Computed values

At the PBE level, DyRhBe in P63/mmc shows a volume of 17.6 Å3/atom. At the r²SCAN+U level, Ni2F7 in Imma shows a volume of 12.1 Å3/atom. At the r2SCAN level, MnCuSr2O5 in P42/mmc shows a volume of 12.2 Å3/atom. At the PBE level, Sr2CaRuO6 in Fm-3m shows a volume of 14.1 Å3/atom. At the r²SCAN+D4 level, BiLuLi2I6 in P21/m shows a volume of 36.1 Å3/atom. At the r²SCAN+rVV10 level, cubic perovskite CsCaBr3 in Pm-3m shows a volume of 36.2 Å3/atom. At the rev-vdW-DF2 level, NO3Cl in Pc shows a volume of 17.8 Å3/atom. At the PBE0 level, cristobalite-type BPO4 in I-4 shows a volume of 10.7 Å3/atom. Experimentally, it has a volume of 10.38 Å³/atom (diffraction). According to PBE, orthorhombic CrGdO3 has a volume of 11.3 Å3/atom. Measurements on CrGdO3 (Pnma) find a volume of 11.13 Å³/atom (diffraction). According to r²SCAN+rVV10, NbMnPb2O6 in P1 has a volume of 12.7 Å3/atom. According to PBEsol, AlLiCs2F6 in R-3m has a volume of 15.2 Å3/atom. According to r2SCAN, LiH5TeO6 in P1 has a volume of 8.4 Å3/atom. According to PBE, YRh4B4 in P42/nmc has a volume of 11.8 Å3/atom. Measurements on YRh4B4 (P42/nmc) find a volume of 11.59 Å³/atom (diffraction). At the PBE level, NbBa2TlO6 in Fm-3m shows a volume of 15.4 Å3/atom. At the r²SCAN+rVV10 level, Lu2SnTe4 in Pnma shows a volume of 32.0 Å3/atom. According to r2SCAN, HgF2 in P63/mmc has a volume of 12.7 Å3/atom. In experiments on HgF2 (Fm-3m), the volume is 14.17 Å³/atom (diffraction). At the r2SCAN level, KSbAs2O8 in P-3 shows a volume of 15.4 Å3/atom. According to r2SCAN, TiSrF6 in Fm-3m has a volume of 19.7 Å3/atom. At the r2SCAN level, CuNi2O4 in Fd-3m shows a volume of 9.5 Å3/atom. According to HSE06+D3, Bi2O2Se in P-3m1 has a volume of 18.6 Å3/atom. Experimentally, Bi2O2Se (I4/mmm) has a volume of 18.49 Å³/atom (diffraction). According to r²SCANh, Pa2BaO6 in P63/mmc has a volume of 14.8 Å3/atom. At the r2SCAN level, RhErGeH in Pnma shows a volume of 14.3 Å3/atom. At the r2SCAN level, GaMnLiAs2 in P-4m2 shows a volume of 20.2 Å3/atom. According to r2SCAN, Rh7Lu4As6 in Im-3m has a volume of 16.6 Å3/atom. At the HSE06 level, AgY3GeS7 in P63 shows a volume of 20.8 Å3/atom. At the r²SCAN+rVV10 level, Bi2LaO4Cl in P4/mmm (non-spin-polarized) shows a volume of 17.6 Å3/atom. According to HSE06, Li2K2GeS4 in C222 has a volume of 22.8 Å3/atom. At the r2SCAN level, NaSiBS4 in I-4 shows a volume of 19.3 Å3/atom. At the r²SCAN+U+rVV10 level, Cr4K3F12 in R-3 shows a volume of 14.2 Å3/atom. At the r²SCANh level, BiBa2O3I in R3 shows a volume of 31.3 Å3/atom. At the r²SCAN+D4 level, MoSeS in P3m1 shows a volume of 19.5 Å3/atom. At the r2SCAN level, IrBiF6 in R-3 shows a volume of 14.9 Å3/atom.